DFT results

In$_{3}$AsSe$_{3}$ (P6$_{3}$mc) was studied in r2SCAN+rVV10, where its m*$_{DOS}$,e equals 0.15 m_e, its electron effective mass in the lightest direction equals 0.12 m_e, its electron effective mass in the heaviest direction equals 0.19 m_e, its energy separation to the next conduction band at the CBM equals 0.65 eV, its hole DOS mass equals 2.56 m_e and its m$_{h}$* along the lightest direction equals 0.30 m_e.

Within r2SCAN+rVV10, SrCs$_{2}$Br$_{4}$ (I$\bar{4}$2d) is found to have a V/N of 37.2 Å3/atom.

BiKRb$_{2}$ (P6$_{3}$/mmc) was studied in r2SCAN+rVV10, where its formation enthalpy equals -0.50 eV atom⁻¹.

Within r2SCAN+D4, Pt$_{2}$Se$_{5}$Br$_{4}$ (P2/m) is found to have a ρ of 6.53 g/cm3, an energy above the lowest-energy combination of other phases of 62 meV per atom and a D(E$_{F}$) of 0.18 per eV per atom.

Within DFT (r2SCAN), Ga$_{2}$O$_{3}$ (P2$_{1}$) is found to have a formation enthalpy of -2.06 eV atom⁻¹. Experiment gives Ga2O3 (C2/m) a formation enthalpy of -1089 kJ/mol (298 K, Kubaschewski thermochemical tables).

Within a learned potential, harmonic, on a structure that the potential relaxed and DFT didn't, TiSiTe (P4/nmm) is found to have a frequency of the softest zone-centre optic mode with a machine-learning interatomic potential (negative when imaginary) of 80 cm⁻¹, a highest Γ-point phonon frequency without LO-TO splitting (machine-learning potential) of 359 cm⁻¹, a phonon ω$_{min}$ over cell-doubling q (ML potential, < 0 if imaginary) of 31 cm⁻¹, a MLIP minimum phonon frequency ω$_{min}$ (negative if imaginary, otherwise 0) of 0 cm⁻¹, a highest phonon frequency from a machine-learned interatomic potential of 401 cm⁻¹ and a mean phonon frequency ⟨ω⟩ (MLIP) of 215 cm⁻¹.

monoclinic NiP2 (C2/c) was studied in r2SCAN, quasi-harmonic to first order, where its r2SCAN-calculated average linear thermal expansivity at T = 300 K equals 4.1 ppm/°C, its r²SCAN mean coefficient of linear thermal expansion (CLTE) between 300 and 1000 K equals 5.0 ppm/°C, its r2SCAN-calculated mean Grüneisen constant at 300 K equals 0.52 and its α$_{V}$ B$_{T}$ (300 K, r²SCAN) equals 1.21 MPa/K.

Sc$_{2}$YTe$_{3}$ (P6$_{3}$/mmc) was studied in DFT (r2SCAN), where its total magnetic moment per atom equals 0.00 Bohr magnetons per atom.

Within hybrid DFT (HSE06), Al$_{3}$Zn$_{2}$Sb$_{3}$Te$_{2}$ (C2) is found to have a calculated electronic band gap of 2.10 eV.

Sc$_{2}$B (R$\bar{3}$m) was studied in DFT (r2SCAN), where its ρ equals 3.23 g/cm3, its energy above the lowest-energy combination of other phases equals 18 meV per atom, its energy of cohesion equals 5.18 eV atom⁻¹ and its D(E$_{F}$) equals 0.55 per eV per atom.

SnZn$_{2}$GeN$_{4}$ (Pc) (temperature: 300) was studied in DFT (r2SCAN), where its lattice thermal conductivity along the most conductive direction at 300 K (BTE, r2SCAN) equals 47.16 W/mK, its mean κ$_{lat}$ at 300 K with no phonon–isotope scattering (r2SCAN phonon BTE) equals 45.79 W/mK, its r2SCAN BTE 4ph share of heat-carrying phonon scattering at T = 300 K equals 4 % and its mean free path above which phonons carry half of the heat at 300 K (Boltzmann transport, r²SCAN) equals 408.0 nm.

Within r2SCAN+rVV10, SrSbSe$_{2}$Br (P2$_{1}$2$_{1}$2$_{1}$) is found to have a ρ of 5.03 g/cm3 and an energy of cohesion of 3.56 eV atom⁻¹.

Within DFT (r2SCAN), GaIr$_{2}$Li$_{5}$Si$_{2}$ (R$\bar{3}$m) is found to have a V/N of 14.6 Å3/atom.

Ag2TeS3 (Cc) was studied in r2SCAN+rVV10 (remark: without LO-TO splitting), where its highest optical phonon frequency at Γ equals 360 cm⁻¹.

KSeO$_{2}$F (Pnma) was studied in r2SCAN+rVV10, where its V/N equals 17.6 Å3/atom.

Within r2SCAN+rVV10, Ru$_{2}$YSi$_{2}$ (I4/mmm) is found to have a V/N of 16.4 Å3/atom.

GdSbO$_{2}$Br$_{2}$ (P4mm) was studied in r2SCAN+rVV10, where its largest atomic magnetic moment equals 6.86 μB, its saturation magnetic polarisation J$_{s}$ equals 0.00 T and its ferromagnetic stabilization energy relative to the lowest competing magnetic order equals -2 meV per magnetic atom.

LiP$_{2}$ (C2/m) was studied in DFT (r2SCAN), where its total magnetic moment per atom equals 0.00 Bohr magnetons per atom.

Within r2SCAN+rVV10, NaBa3N (P63/mmc) is found to have a largest intraband plasma frequency of 2.81 eV and an ω$_{p}$,max/ω$_{p}$,mid of 1.0.

WTe$_{2}$ (Pmn2$_{1}$) was studied in r2SCAN+rVV10, where its ρ equals 9.23 g/cm3, its energy above the lowest-energy combination of other phases equals -72 meV per atom, its energy of cohesion equals 4.58 eV atom⁻¹ and its D(E$_{F}$) equals 0.13 per eV per atom. Measurements on WTe2 (Pmn21) find a density of 9.44 g/cm³ (orthorhombic).

Within DFT (r2SCAN), Ca$_{3}$YB$_{3}$O$_{9}$ (Ama2) is found to have a total magnetic moment per atom of 0.00 Bohr magnetons per atom.

Within DFT (r2SCAN), TaLi$_{6}$NaO$_{6}$ (R$\bar{3}$m) is found to have a calculated electronic band gap of 4.58 eV.

Within r2SCAN, averaged at 300 K, Nb$_{2}$RhAg$_{3}$S$_{6}$ (R$\bar{3}$m) is found to have a mean hole effective mass m$_{h}$* of 0.64 m_e.

Within DFT (r2SCAN), gamma-MnS (P6$_{3}$mc) is found to have a ρ of 3.38 g/cm3, an energy above the lowest-energy combination of other phases of -96 meV per atom and an energy of cohesion of 4.21 eV atom⁻¹. Measurements on it find a density of 3.248 g/cm³ (wurtzite). Measurements on MnS (Fm-3m) find a cohesive energy of 773.7 kJ/mol (298.15 K, atomisation enthalpy at 298 K).

Ra2PdZrO6 (R3m) was studied in DFT (r2SCAN), where its total magnetic moment per atom equals 0.00 Bohr magnetons per atom.

Within DFT (r2SCAN), PdCaP (P6$_{3}$/mmc) (wavelength: 620, thickness: 10) is found to have a smallest principal value of ħω_p of 1.54 eV, a spectral width of the transparent region above the lowest plasmon frequency of 0.00 eV, a reflectivity at 620 nm of 46 %, a −ε′/ε″ (620 nm) of 0.00, a CIELAB L* of 75 and a CIELAB a* of -6.

Within DFT-PBEsol, Ca$_{8}$Si$_{19}$O$_{40}$F$_{12}$ (P1) is found to have a total (electronic + ionic) dielectric constant of 5.4.

Within DFT (r2SCAN), GeTe (I4mm) is found to have a calculated Kane energy E$_{P}$ of the lowest direct interband transition of 6.60 eV and a calculated absorption onset relative to the band gap of 0.19 eV.

Within DFT (r2SCAN), PdLi$_{2}$Sb (F$\bar{4}$3m) is found to have a room-temperature resistivity of 14.2 μΩ cm.

Within DFT (r2SCAN), AlZnNi$_{2}$ (Fm$\bar{3}$m) is found to have a minimum over directions of the r2SCAN phonon-limited resistivity ρ at 300 K of 6.19 μΩ cm, a r2SCAN electrical resistivity anisotropy ratio (max/min) of 1, a resistivity due to phonon scattering at 77 K, calculated with Ziman's formula of 1.01 μΩ cm, a r2SCAN phonon-limited TCR at 300 K of 0.36 % per K, a Drude relaxation time at 300 K (r2SCAN) of 15.3 fs and a Drude plasma frequency calculated with r2SCAN of 7.19 eV.

Within r2SCAN+D4, Ta$_{2}$O$_{7}$Te (C2) is found to have a total (electronic + ionic) dielectric constant of 27.4.

BaZn2P2 (I4/mmm) was studied in DFT (r2SCAN), where its total (electronic + ionic) dielectric constant equals 29.8.